Computed values

Compound  Space group  System  expt.  Theory  Remark  Highest zone-center phonon [cm⁻¹]
ordered Hg0.25Zn0.75Te  P3m1  -  -  SevenNet-l3i5+D3(BJ) (machine-learned potential)  without LO-TO splitting  181
rock salt NaI  -  uniaxial strain ∥ [111]: -4.5%, transverse dimensions constant  NaI (Fm-3m): highest zone-centre phonon = 115 cm⁻¹ (film, far-infrared transmission)  MACE-MPA-0 (machine-learned potential)  without LO-TO splitting  112
SiO2  P42/mnm  keeping the GeO2 lattice  unstrained SiO2 (P3221): highest zone-centre phonon = 1157 cm⁻¹ (1.5 K, infrared reflectivity fit)  DFT (PBEsol)  without LO-TO splitting  732
ordered Cu2Sb0.5As0.5  P4mm  -  -  PET-MAD-S 1.6 (machine-learned potential)  without LO-TO splitting  209
Al2Cu  P-3m1  uniaxial strain ∥ [1-100]: +1.5%  -  PET-MAD-S 1.6 (machine-learned potential)  without LO-TO splitting  350
In2AlSb2As  P3m1  biaxial ε∥ = +1.2%, (0001) plane  -  DFT (PBEsol)  without LO-TO splitting  340
cubic TaC  -  -  -  MACE-MPA-0 (machine-learned potential)  without LO-TO splitting  448
GaBP2  R3m  biaxial ε∥ = +1.6%, (0001) plane  -  PBEsol+D3(BJ)  without LO-TO splitting  732
PtZn2  Fm-3m  -  -  PET-OMat-S (machine-learned potential)  without LO-TO splitting  158
marcasite-type RuAs2  Pnnm  +1.5% uniaxial strain along [010]  -  RPBE  without LO-TO splitting  280
NaSnP  P63mc  -  -  DFT (PBEsol)  without LO-TO splitting  318
ScGa2AlN4  Cmmm  -  -  PET-OMAD-S (machine-learned potential)  without LO-TO splitting  651
SrGeN2  P4/nmm  -  -  DFT (PBE)  without LO-TO splitting  712
NaLuO2  I41/amd  -  -  RPBE  without LO-TO splitting  415
Pb2ScTaO6  P4/mmm  keeping the Ba2ScTaO6 lattice  unstrained Pb2ScTaO6 (Fm-3m): highest zone-centre phonon = 830 cm⁻¹ (Raman scattering)  DFT (PBEsol)  without LO-TO splitting  718
SrAl2HfO6  P4/mmm  -  -  DFT (PBE)  without LO-TO splitting  821
InGa2AlAs4  P-4m2  -3.6% uniaxial strain along [100]  -  PET-OMAD-S+D3(BJ) (machine-learned potential)  without LO-TO splitting  382
ordered Ni2Ge0.5Sn0.5  P-6m2  -  -  SevenNet-l3i5 (machine-learned potential)  without LO-TO splitting  271
SnSi3  P3m1  on the lattice of GeSi3  -  PET-OMat-S (machine-learned potential)  without LO-TO splitting  510
HgSnSTe  R3m  -  -  MACE-MPA-0 (machine-learned potential)  without LO-TO splitting  147
SnPb3S4  Pm-3m  on the lattice of SnPb3Se4  -  MACE-MPA-0 (machine-learned potential)  without LO-TO splitting  101
ordered AlSe0.625S0.375  Pm  -  -  PET-OMat-S+D3(BJ) (machine-learned potential)  without LO-TO splitting  471
ordered Ge0.5Si0.5C  R3m  keeping the SnSiC2 lattice  -  BLYP  without LO-TO splitting  616
FeTeS  Pmn21  -  -  PET-OMat-S+D3(BJ) (machine-learned potential)  without LO-TO splitting  355
hcp Pb  P63/mmc  -  -  EAM (force field)  without LO-TO splitting  71
ordered W0.5Mo0.5Se3  P4/mmm  -  -  PET-OMAD-S (machine-learned potential)  without LO-TO splitting  264
LaLuO3  P3m1  -  -  DFT (PBE)  without LO-TO splitting  512
AuAlTeSe  Pmm2  -  -  optB88-vdW  without LO-TO splitting  273
gamma-CuBr  F-43m  biaxial ε∥ = +1%, (001) plane  unstrained CuBr (F-43m): highest zone-centre phonon = 138 cm⁻¹ (single crystal, 80 K, Raman)  DFT (PBEsol)  without LO-TO splitting  144
L12 Ni3Fe  Pm-3m  -  -  DFT (PBEsol)  without LO-TO splitting  287
OsRuAl4  C2/m  +1.2% [010]/[100] shear strain  -  PET-MAD-S 1.6 (machine-learned potential)  without LO-TO splitting  458
zinc blende CdS  -  -  CdS (F-43m): highest zone-centre phonon = 246 cm⁻¹ (film, 4.1 nm, 100 K, in situ resonant Raman)  DFT (PBEsol)  without LO-TO splitting  235